First-principles data

Crystal & Space group & System & Method & Volume [Å³/atom] & observed \\
\hline
NbFeSb & F-43m & -3% biaxial strain in the (001) plane & DFT-r2SCAN & 16.6 & - \\
TlNbO4 & P2/c, monoclinic & - & SevenNet-l3i5 (machine-learned potential) & 13.3 & - \\
SnIn4Se7 & P-3m1 & - & rVV10 & 26.8 & - \\
FeAuNi & I4mm, tetragonal & - & SCAN+rVV10 & 13.0 & - \\
indium monosulfide & Pnnm, orthorhombic & - & vdW-DF2 & 28.2 & volume = 23.29 Å³/atom (diffraction) \\
ScYN2 & Pmmn, orthorhombic & - & DFT-PBEsol & 12.7 & - \\
Sn2STe & Cm & - & PET-MAD-S 1.6 (machine-learned potential) & 29.3 & - \\
Cu2GeO3 & Cc, monoclinic & - & DFT-PBEsol & 12.2 & - \\